Q: What does r²SCAN+rVV10 give for BiRh2Te2 (space group P63/mmc, #194) (remark: metallic, and in good metals electrons carry most of the heat)?
A: The bulk/shear modulus ratio is 2.32, the longitudinal elastic wave velocity (v_l) is 3.30 km s⁻¹, the shear-wave speed c_s is 1.73 km s⁻¹, the mean sound speed is 1.93 km s⁻¹, the Debye temperature (Θ_D) is 202 K and the theoretical minimum κ_L is 0.47 W/(m·K).

Q: What does r2SCAN give for Sc4AsTeSe2 (space group P2/m, #10) (remark: metallic, and in good metals electrons carry most of the heat)?
A: The bulk/shear modulus ratio is 1.67, the longitudinal elastic wave velocity (v_l) is 5.30 km s⁻¹, the shear-wave speed c_s is 3.06 km s⁻¹, the mean sound speed is 3.40 km s⁻¹, the Debye temperature (Θ_D) is 362 K and the theoretical minimum κ_L is 0.82 W/(m·K).

Q: What does r²SCAN+rVV10 give for β-NaFeO2-type LiInSe2?
A: The bulk/shear modulus ratio is 2.45, the longitudinal elastic wave velocity (v_l) is 3.49 km s⁻¹, the shear-wave speed c_s is 1.79 km s⁻¹, the mean sound speed is 2.01 km s⁻¹, the Debye temperature (Θ_D) is 202 K and the theoretical minimum κ_L is 0.45 W/(m·K).
Experimentally, it has a Debye temperature of 265 K (calorimetric, adiabatic microcalorimetry from 2 K).

Task: estimate the r2SCAN result for Mg2MnN3 (space group Cmc21, #36).
Answer: bulk/shear modulus ratio 2.72, longitudinal elastic wave velocity (v_l) 6.99 km s⁻¹, shear-wave speed c_s 3.47 km s⁻¹, mean sound speed 3.90 km s⁻¹, Debye temperature (Θ_D) 511 K and theoretical minimum κ_L 1.5 W/(m·K)

Q: What does r2SCAN give for LaNiZn2 (space group Cmcm, #63) (remark: metallic, and in good metals electrons carry most of the heat)?
A: The bulk/shear modulus ratio is 2.63, the longitudinal elastic wave velocity (v_l) is 3.99 km s⁻¹, the shear-wave speed c_s is 2.01 km s⁻¹, the mean sound speed is 2.25 km s⁻¹, the Debye temperature (Θ_D) is 254 K and the theoretical minimum κ_L is 0.64 W/(m·K).

Q: What does r2SCAN give for La2MoN4 (space group P21/c, #14)?
A: The bulk/shear modulus ratio is 2.27, the longitudinal elastic wave velocity (v_l) is 5.54 km s⁻¹, the shear-wave speed c_s is 2.92 km s⁻¹, the mean sound speed is 3.26 km s⁻¹, the Debye temperature (Θ_D) is 385 K and the theoretical minimum κ_L is 0.99 W/(m·K).

Q: What does r2SCAN give for Sc3Fe7Cu2 (space group R-3m, #166) (remark: metallic, and in good metals electrons carry most of the heat)?
A: The bulk/shear modulus ratio is 2.19, the longitudinal elastic wave velocity (v_l) is 5.45 km s⁻¹, the shear-wave speed c_s is 2.90 km s⁻¹, the mean sound speed is 3.24 km s⁻¹, the Debye temperature (Θ_D) is 398 K and the theoretical minimum κ_L is 1.1 W/(m·K).

Task: estimate the r²SCAN+rVV10 result for BaPd2SnBi (space group P21/m) (remark: metallic, and in good metals electrons carry most of the heat).
Answer: bulk/shear modulus ratio 4.54, longitudinal elastic wave velocity (v_l) 3.31 km s⁻¹, shear-wave speed c_s 1.37 km s⁻¹, mean sound speed 1.54 km s⁻¹, Debye temperature (Θ_D) 157 K and theoretical minimum κ_L 0.39 W/(m·K)

Task: estimate the r2SCAN result for Y5CuAg4 (space group P4/mmm, #123) (remark: metallic, and in good metals electrons carry most of the heat).
Answer: bulk/shear modulus ratio 2.31, longitudinal elastic wave velocity (v_l) 4.13 km s⁻¹, shear-wave speed c_s 2.16 km s⁻¹, mean sound speed 2.42 km s⁻¹, Debye temperature (Θ_D) 253 K and theoretical minimum κ_L 0.58 W/(m·K)

Task: estimate the r2SCAN result for La8AuGe5 (space group I-4, #82) (remark: metallic, and in good metals electrons carry most of the heat).
Answer: bulk/shear modulus ratio 2.44, longitudinal elastic wave velocity (v_l) 3.46 km s⁻¹, shear-wave speed c_s 1.78 km s⁻¹, mean sound speed 2.00 km s⁻¹, Debye temperature (Θ_D) 193 K and theoretical minimum κ_L 0.41 W/(m·K)

Task: estimate the r2SCAN result for Zr12Zn3In (space group P4/mmm, #123) (remark: metallic, and in good metals electrons carry most of the heat).
Answer: bulk/shear modulus ratio 1.95, longitudinal elastic wave velocity (v_l) 4.86 km s⁻¹, shear-wave speed c_s 2.68 km s⁻¹, mean sound speed 2.99 km s⁻¹, Debye temperature (Θ_D) 322 K and theoretical minimum κ_L 0.75 W/(m·K)

Q: What does r2SCAN give for NaSrCoH6 (space group F-43m)?
A: The bulk/shear modulus ratio is 1.54, the longitudinal elastic wave velocity (v_l) is 5.07 km s⁻¹, the shear-wave speed c_s is 2.99 km s⁻¹, the mean sound speed is 3.31 km s⁻¹, the Debye temperature (Θ_D) is 450 K and the theoretical minimum κ_L is 1.3 W/(m·K).

Task: estimate the r2SCAN result for Zr6TiIn (space group P4/mmm, #123) (remark: metallic, and in good metals electrons carry most of the heat).
Answer: bulk/shear modulus ratio 2.46, longitudinal elastic wave velocity (v_l) 4.72 km s⁻¹, shear-wave speed c_s 2.42 km s⁻¹, mean sound speed 2.72 km s⁻¹, Debye temperature (Θ_D) 287 K and theoretical minimum κ_L 0.67 W/(m·K)

Task: estimate the r2SCAN result for Ba2ScGaO5 (space group Imma, #74).
Answer: bulk/shear modulus ratio 1.84, longitudinal elastic wave velocity (v_l) 5.92 km s⁻¹, shear-wave speed c_s 3.32 km s⁻¹, mean sound speed 3.70 km s⁻¹, Debye temperature (Θ_D) 444 K and theoretical minimum κ_L 1.1 W/(m·K)

Task: estimate the r2SCAN result for Nb2Zn3Ga3 (space group Pmmm, #47) (remark: metallic, and in good metals electrons carry most of the heat).
Answer: bulk/shear modulus ratio 1.71, longitudinal elastic wave velocity (v_l) 5.50 km s⁻¹, shear-wave speed c_s 3.15 km s⁻¹, mean sound speed 3.50 km s⁻¹, Debye temperature (Θ_D) 421 K and theoretical minimum κ_L 1.1 W/(m·K)

Task: estimate the r2SCAN result for Cu2ZnO3 (space group Pmmn).
Answer: bulk/shear modulus ratio 2.28, longitudinal elastic wave velocity (v_l) 5.08 km s⁻¹, shear-wave speed c_s 2.67 km s⁻¹, mean sound speed 2.99 km s⁻¹, Debye temperature (Θ_D) 410 K and theoretical minimum κ_L 1.2 W/(m·K)

Q: What does r2SCAN give for Li2Ta2O3F6 (space group P3121, #152)?
A: The bulk/shear modulus ratio is 2.71, the longitudinal elastic wave velocity (v_l) is 3.89 km s⁻¹, the shear-wave speed c_s is 1.94 km s⁻¹, the mean sound speed is 2.17 km s⁻¹, the Debye temperature (Θ_D) is 265 K and the theoretical minimum κ_L is 0.72 W/(m·K).

Q: What does r2SCAN give for ScNiRuSn (space group F-43m, #216) (remark: metallic, and in good metals electrons carry most of the heat)?
A: The bulk/shear modulus ratio is 2.20, the longitudinal elastic wave velocity (v_l) is 5.43 km s⁻¹, the shear-wave speed c_s is 2.88 km s⁻¹, the mean sound speed is 3.22 km s⁻¹, the Debye temperature (Θ_D) is 382 K and the theoretical minimum κ_L is 0.99 W/(m·K).

Q: What does r2SCAN give for SrZn2Ga2 (space group I4/mmm, #139) (remark: metallic, and in good metals electrons carry most of the heat)?
A: The bulk/shear modulus ratio is 1.65, the longitudinal elastic wave velocity (v_l) is 4.23 km s⁻¹, the shear-wave speed c_s is 2.45 km s⁻¹, the mean sound speed is 2.72 km s⁻¹, the Debye temperature (Θ_D) is 297 K and the theoretical minimum κ_L is 0.68 W/(m·K).

Task: estimate the r2SCAN result for CaLa2Sn2 (space group P4/mbm, #127) (remark: metallic, and in good metals electrons carry most of the heat).
Answer: bulk/shear modulus ratio 1.38, longitudinal elastic wave velocity (v_l) 4.23 km s⁻¹, shear-wave speed c_s 2.57 km s⁻¹, mean sound speed 2.84 km s⁻¹, Debye temperature (Θ_D) 264 K and theoretical minimum κ_L 0.51 W/(m·K)

Q: What does r2SCAN give for Ti5Ta2Al2 (space group C2/m, #12) (remark: metallic, and in good metals electrons carry most of the heat)?
A: The bulk/shear modulus ratio is 2.50, the longitudinal elastic wave velocity (v_l) is 5.29 km s⁻¹, the shear-wave speed c_s is 2.70 km s⁻¹, the mean sound speed is 3.03 km s⁻¹, the Debye temperature (Θ_D) is 351 K and the theoretical minimum κ_L is 0.90 W/(m·K).

Q: What does r2SCAN give for HfZr3O8 (space group P-1, #2)?
A: The bulk/shear modulus ratio is 2.04, the longitudinal elastic wave velocity (v_l) is 6.83 km s⁻¹, the shear-wave speed c_s is 3.72 km s⁻¹, the mean sound speed is 4.15 km s⁻¹, the Debye temperature (Θ_D) is 543 K and the theoretical minimum κ_L is 1.5 W/(m·K).

Q: What does r2SCAN give for Y3IrIn5 (space group P-62m, #189) (remark: metallic, and in good metals electrons carry most of the heat)?
A: The bulk/shear modulus ratio is 1.64, the longitudinal elastic wave velocity (v_l) is 4.21 km s⁻¹, the shear-wave speed c_s is 2.44 km s⁻¹, the mean sound speed is 2.71 km s⁻¹, the Debye temperature (Θ_D) is 280 K and the theoretical minimum κ_L is 0.61 W/(m·K).

Q: What does r2SCAN give for Ti3C2S (space group P63/mmc, #194) (remark: metallic, and in good metals electrons carry most of the heat)?
A: The bulk/shear modulus ratio is 1.34, the longitudinal elastic wave velocity (v_l) is 9.37 km s⁻¹, the shear-wave speed c_s is 5.74 km s⁻¹, the mean sound speed is 6.33 km s⁻¹, the Debye temperature (Θ_D) is 831 K and the theoretical minimum κ_L is 2.3 W/(m·K).

Task: estimate the r2SCAN result for KZn(BH4)3 (space group R3, #146).
Answer: bulk/shear modulus ratio 3.86, longitudinal elastic wave velocity (v_l) 2.86 km s⁻¹, shear-wave speed c_s 1.26 km s⁻¹, mean sound speed 1.42 km s⁻¹, Debye temperature (Θ_D) 187 K and theoretical minimum κ_L 0.59 W/(m·K)

Task: estimate the r2SCAN result for Sc3PdGe3 (space group C2/m, #12) (remark: metallic, and in good metals electrons carry most of the heat).
Answer: bulk/shear modulus ratio 1.83, longitudinal elastic wave velocity (v_l) 5.61 km s⁻¹, shear-wave speed c_s 3.15 km s⁻¹, mean sound speed 3.51 km s⁻¹, Debye temperature (Θ_D) 395 K and theoretical minimum κ_L 0.95 W/(m·K)

Q: What does r2SCAN give for Ti2Ta2Ir (space group I4/mmm, #139) (remark: metallic, and in good metals electrons carry most of the heat)?
A: The bulk/shear modulus ratio is 3.60, the longitudinal elastic wave velocity (v_l) is 4.48 km s⁻¹, the shear-wave speed c_s is 2.02 km s⁻¹, the mean sound speed is 2.28 km s⁻¹, the Debye temperature (Θ_D) is 267 K and the theoretical minimum κ_L is 0.74 W/(m·K).

Q: What does r²SCAN+rVV10 give for CdAs2 (space group P41212, #92)?
A: The bulk/shear modulus ratio is 2.40, the longitudinal elastic wave velocity (v_l) is 3.90 km s⁻¹, the shear-wave speed c_s is 2.02 km s⁻¹, the mean sound speed is 2.26 km s⁻¹, the Debye temperature (Θ_D) is 224 K and the theoretical minimum κ_L is 0.49 W/(m·K).

Task: estimate the r²SCAN+rVV10 result for Cs2KPaSe4 (space group P2/m, #10).
Answer: bulk/shear modulus ratio 1.79, longitudinal elastic wave velocity (v_l) 3.10 km s⁻¹, shear-wave speed c_s 1.75 km s⁻¹, mean sound speed 1.95 km s⁻¹, Debye temperature (Θ_D) 177 K and theoretical minimum κ_L 0.34 W/(m·K)

Task: estimate the r2SCAN result for LaRu2AlC (space group Cmcm, #63) (remark: metallic, and in good metals electrons carry most of the heat).
Answer: bulk/shear modulus ratio 2.63, longitudinal elastic wave velocity (v_l) 5.39 km s⁻¹, shear-wave speed c_s 2.71 km s⁻¹, mean sound speed 3.04 km s⁻¹, Debye temperature (Θ_D) 353 K and theoretical minimum κ_L 0.92 W/(m·K)

Task: estimate the r2SCAN result for Ca2CoPt3Si4 (space group P-4m2) (remark: metallic, and in good metals electrons carry most of the heat).
Answer: bulk/shear modulus ratio 2.53, longitudinal elastic wave velocity (v_l) 4.93 km s⁻¹, shear-wave speed c_s 2.51 km s⁻¹, mean sound speed 2.81 km s⁻¹, Debye temperature (Θ_D) 326 K and theoretical minimum κ_L 0.84 W/(m·K)

Q: What does r2SCAN give for Y3AgSnS7 (space group P63, #173)?
A: The bulk/shear modulus ratio is 2.29, the longitudinal elastic wave velocity (v_l) is 4.48 km s⁻¹, the shear-wave speed c_s is 2.36 km s⁻¹, the mean sound speed is 2.64 km s⁻¹, the Debye temperature (Θ_D) is 282 K and the theoretical minimum κ_L is 0.66 W/(m·K).